Calculated properties

With HSE06 hybrid DFT, we obtain for CdPrRbTe3 (space group Cmcm, No. 63) (remark: 4f levels left out) a computed direct band gap of 2.19 eV and a bandgap calculated with spin–orbit coupling (SOC) of 1.88 eV.

Experiment gives SnCu2BaS4 (P3121) a band gap of 1.88 eV (UV-vis diffuse reflectance). With HSE06 hybrid DFT, we obtain for SnCu2BaS4 (space group P3_121, No. 152) a computed direct band gap of 1.61 eV and a bandgap calculated with spin–orbit coupling (SOC) of 1.59 eV.

With HSE06 hybrid DFT, we obtain for In2(TeO3)3 (space group Pnma) a computed direct band gap of 4.36 eV.

Measurements on Ta2O5 (Amm2) find a band gap of 4.0 eV (powder, diffuse reflectance). Calculations on Ta2O5 (space group Pmmn, No. 59) with HSE06 hybrid DFT yield a computed direct band gap of 4.52 eV and a bandgap calculated with spin–orbit coupling (SOC) of 3.85 eV.

With HSE06 hybrid DFT, we obtain for SnHgAg2TeSe3 (space group Cm, No. 8) a computed direct band gap of 0.26 eV and a bandgap calculated with spin–orbit coupling (SOC) of 0.20 eV.

With HSE06 hybrid DFT, we obtain for NbMg2N3 (space group C2/c, No. 15) a computed direct band gap of 2.60 eV, a crystal density of 4.92 g/cm^3 and an energy relative to competing phases of 17 meV atom⁻¹.

With r2SCAN meta-GGA, we obtain for TaThLa5O12 (space group P1, No. 1) (non-spin-polarized) a computed direct band gap of 4.51 eV.

With PBE0, we obtain for Ga2Sr3O6 (space group I4/mmm, No. 139) a computed direct band gap of 4.30 eV, a bandgap calculated with spin–orbit coupling (SOC) of 3.58 eV, a crystal density of 5.54 g/cm^3 and an energy relative to competing phases of 38 meV atom⁻¹.

With HSE06 hybrid DFT, we obtain for CdHg2Te3 (space group Imm2, No. 44) a computed direct band gap of 0.47 eV and a bandgap calculated with spin–orbit coupling (SOC) of 0.17 eV.

With r2SCAN+rVV10, we obtain for Pb2K2Ge2O7 (space group P-3, No. 147) a computed direct band gap of 3.66 eV.

Calculations on ULa6O12 (space group R-3, No. 148) with r2SCAN meta-GGA yield a computed direct band gap of 2.23 eV.

With HSE06 hybrid DFT, we obtain for LaKP2S6 (space group P2_1/c, No. 14) a computed direct band gap of 3.98 eV.

With HSE06 hybrid DFT, we obtain for ZrSr7Si6O21 (space group R-3, No. 148) a computed direct band gap of 6.21 eV and a bandgap calculated with spin–orbit coupling (SOC) of 6.21 eV.

With HSE06 hybrid DFT, we obtain for pyrochlore Sc2Si2O7 a computed direct band gap of 5.75 eV.

Calculations on Cu2MgGeSe4 (space group I-42m) with HSE06 hybrid DFT yield a computed direct band gap of 1.22 eV and a bandgap calculated with spin–orbit coupling (SOC) of 1.14 eV.

With HSE06 hybrid DFT, we obtain for SiTeS (space group P2_1/c, No. 14) a computed direct band gap of 3.01 eV, a bandgap calculated with spin–orbit coupling (SOC) of 2.89 eV, a crystal density of 3.05 g/cm^3 and an energy relative to competing phases of 28 meV atom⁻¹.

With HSE06 hybrid DFT, we obtain for Ag2SiTeS2 (space group Imm2, No. 44) a computed direct band gap of 1.72 eV and a bandgap calculated with spin–orbit coupling (SOC) of 1.70 eV.

Calculations on Ba4Nb2O9 (space group P321) with HSEsol yield a computed direct band gap of 5.34 eV, a bandgap calculated with spin–orbit coupling (SOC) of 5.23 eV, a crystal density of 5.83 g/cm^3 and an energy relative to competing phases of -35 meV atom⁻¹.

With HSE06 hybrid DFT, we obtain for Er2SrSe4 (space group P2/m, No. 10) (remark: 4f levels left out) a computed direct band gap of 1.99 eV and a bandgap calculated with spin–orbit coupling (SOC) of 1.87 eV.

With HSE06 hybrid DFT, we obtain for Ca2SiSe4 (space group Pnma, No. 62) a computed direct band gap of 3.46 eV and a bandgap calculated with spin–orbit coupling (SOC) of 3.43 eV.

With HSE06 hybrid DFT, we obtain for Bi2OSe2 (space group P4/nmm, No. 129) a computed direct band gap of 1.16 eV and a bandgap calculated with spin–orbit coupling (SOC) of 0.51 eV.

Calculations on Ca3GaAs3 (space group Pnma) with HSE06 hybrid DFT yield a computed direct band gap of 1.00 eV.

Calculations on MgAg2SiO4 (space group I-4, No. 82) with HSE06 hybrid DFT yield a computed direct band gap of 2.81 eV, a bandgap calculated with spin–orbit coupling (SOC) of 2.32 eV, a crystal density of 5.27 g/cm^3 and an energy relative to competing phases of 18 meV atom⁻¹.

Calculations on ZnLa2O4 (space group Pnma, No. 62) with HSE06 hybrid DFT yield a computed direct band gap of 4.44 eV and a bandgap calculated with spin–orbit coupling (SOC) of 4.39 eV.

Calculations on Ga4HgSb4Te (space group R3m, No. 160) with HSE06 hybrid DFT yield a computed direct band gap of 0.46 eV and a bandgap calculated with spin–orbit coupling (SOC) of 0.19 eV.

With HSE06 hybrid DFT, we obtain for ZnBe3Te4 (space group P-43m) a computed direct band gap of 2.70 eV.

Calculations on InNaCl4 (space group Pbcn, No. 60) with HSE06 hybrid DFT yield a computed direct band gap of 4.76 eV.

Calculations on Ca2Ti3O8 (space group C2/m) with HSEsol yield a computed direct band gap of 4.69 eV, a crystal density of 3.76 g/cm^3 and an energy relative to competing phases of 2 meV atom⁻¹.

Calculations on CuCd2InS4 (space group I-4) with HSE06 hybrid DFT yield a computed direct band gap of 1.50 eV and a crystal density of 4.70 g/cm^3.

With HSE06 hybrid DFT, we obtain for KCsS (space group P4/nmm, No. 129) a computed direct band gap of 3.42 eV.

Calculations on USrBa2O6 (space group Fm-3m, No. 225) with HSE06 hybrid DFT yield a computed direct band gap of 4.23 eV.

Calculations on Ca6Ge2O (space group P2_1/c, No. 14) with HSE06 hybrid DFT yield a computed direct band gap of 1.16 eV.